DFT results

rock salt tin(II) selenide (Fm-3m, cubic)
functional: PBE
mean atomic volume: 27.8 Å3/atom
measured: volume = 27.27 Å³/atom (diffraction)